DFT results

Compound, Space group, Case, Functional, Remark, Result, experiment
MgSr2Sb2, #36, uniaxial [001] strain of -1.6%, DFT-HSE06, without LO-TO splitting, highest-frequency Γ mode without LO–TO splitting 252 1/cm, -
Sr2AuSb, Amm2, -, PET-OMAD-S (machine-learned potential), -, compression modulus 41 GPa, -
RbAsS2, #9, -, DFT-PBEsol, -, cell volume per atom 31.4 Å³ per atom, -
3R-niobium(IV) selenide, -, -, HSE06+D3(BJ), -, cell volume per atom 20.2 Å³ per atom, volume = 21.62 Å³/atom (diffraction)